Computed values

Cu$_2$HfSi$_4$Zr in P4mm by PBE -> a 3.699 Å, lattice parameter c 9.036 Å
AuCu$_3$ in P-6m2, substitutional platinum on the gold site ($\mathrm{Pt_{Au}}$), 25% Pt by PBEsol -> a 2.681 Å, lattice parameter c 8.365 Å, avg. dopant–NN distance (12 neighbors) 2.685 Å, change in average atomic volume -1.151 %
AsBrCr in P3m1 by rev-vdW-DF2 -> a 3.635 Å, lattice parameter c 5.711 Å
Li$_{12}$MoN$_8$W in P-4m2 by PBEsol -> a 6.626 Å, lattice parameter c 4.880 Å
C$_2$GeSi$_2$Sn in Cm, substitutional gallium on the silicon site ($\mathrm{Ga_{Si}}$), 1 in 10 by PBEsol -> a 5.917 Å, b-axis length 11.26 Å, lattice parameter c 3.139 Å, avg. dopant–NN distance (3 neighbors) 2.005 Å, change in average atomic volume 0.460 %
4H-Ag in P63/mmc by PBE -> a 2.917 Å, lattice parameter c 9.665 Å, crystallographic density D$_x$ 10.06 g/cc, mean distance to the closest neighbouring atom 2.917 Å, minimum interatomic distance 2.917 Å [measured: a = 2.886, c = 10 Å (diffraction); Ag (phase not stated): density 10.5 g/cm³ (293 K, cubic)]
AlBSb$_2$ in R3m by PBE -> a 4.048 Å, lattice parameter c 20.41 Å
ordered GeS$_{0.5}$Se$_{0.5}$ in Pmc2$_1$ by rVV10 -> a 3.831 Å, b-axis length 4.491 Å, lattice parameter c 11.02 Å, crystallographic density D$_x$ 4.489 g/cc, mean distance to the closest neighbouring atom 2.513 Å, average interlayer distance d 5.510 Å
AlGa$_2$N$_4$Sc in P-42m, substitutional lead on the gallium site ($\mathrm{Pb_{Ga}}$), 1 in 8 by PBEsol -> a 4.633 Å, lattice parameter c 4.566 Å, avg. dopant–NN distance (4 neighbors) 2.293 Å, change in average atomic volume 3.489 %
AlGaPSb in R3m, substitutional lead on the gallium site ($\mathrm{Pb_{Ga}}$), 1 in 7 by PBEsol -> a 4.097 Å, lattice parameter c 20.72 Å, avg. dopant–NN distance (4 neighbors) 2.788 Å, change in average atomic volume 1.897 %
γ-InSe in R3m by r²SCAN+D3(BJ) -> a 4.023 Å, lattice parameter c 25.30 Å [measured: a = 4.005, c = 24.96 Å (rhombohedral, X-ray diffraction)]
orthorhombic lead(II) oxide, substitutional silver on the lead site ($\mathrm{Ag_{Pb}}$), 1 in 16 by r²SCAN+rVV10 -> a 5.907 Å, b-axis length 5.554 Å, lattice parameter c 4.665 Å, avg. dopant–NN distance (4 neighbors) 2.195 Å, change in average atomic volume -0.492 %